alamosite (PbSiO3)
functional: HSE06
ΔH_f: -2.2 eV atom⁻¹
measured: formation enthalpy -273.83 kcal/mol (alamosite)

LaB6 (space group #221)
functional: r2SCAN
ΔH_f: -0.6 eV atom⁻¹
measured: formation enthalpy -400 kJ/mol, or -0.592 eV/atom (cubic hexaboride)

SnCoCu2S4 (space group #121)
functional: r2SCAN
ΔH_f: -0.5 eV atom⁻¹

CaI2 (space group P-3m1)
functional: rVV10
ΔH_f: -1.6 eV atom⁻¹
measured: formation enthalpy -535 kJ/mol (298 K)

cubic ZrBaO3
functional: MS2
ΔH_f: -3.4 eV atom⁻¹
measured: formation enthalpy -1780 kJ/mol (298 K, Barin's thermochemical tables)

FeB-type LaSi
functional: PET-OMATPES (a learned potential that was trained on r2SCAN), at its own relaxed structure and not DFT's
ΔH_f: -0.8 eV atom⁻¹
measured: formation enthalpy -130 kJ/mol (298 K)

CdSmCsSe3 (space group #63)
functional: r2SCAN-L
ΔH_f: -1.5 eV atom⁻¹

Tl2Te (space group C2/c)
functional: optB86b-vdW
ΔH_f: -0.3 eV atom⁻¹
measured: formation enthalpy -19.2 kcal/mol (298 K)

Al2NiY (space group #63)
functional: B3LYP
ΔH_f: -0.8 eV atom⁻¹

MnP-type PtGe (space group Pnma)
functional: PBE
ΔH_f: -0.5 eV atom⁻¹
measured: formation enthalpy -90.79 kJ/mol (direct synthesis calorimetry)

C15 Rh2Ho
functional: BEEF-vdW
ΔH_f: -0.8 eV atom⁻¹

La2O6S (space group #15)
functional: r2SCAN0
ΔH_f: -3.0 eV atom⁻¹

monoclinic GeP (space group C2/m)
functional: vdW-DF-cx
ΔH_f: 0.0 eV atom⁻¹
measured: formation enthalpy -21 kJ/mol (298.15 K)

monoclinic MoO2 (space group #14)
functional: r2SCAN0
ΔH_f: -2.1 eV atom⁻¹
measured: formation enthalpy -588.9 kJ/mol (298 K)

cubic Y2O3 (space group Ia-3)
functional: SCAN
ΔH_f: -3.9 eV atom⁻¹
measured: formation enthalpy -1906.7 kJ/mol

KB3O5 (space group #14)
functional: HSE06
ΔH_f: -2.5 eV atom⁻¹
measured: K2B6O10 (phase not stated): formation enthalpy -1107.4 kcal/mol (polycrystal, 298 K, solution calorimetry)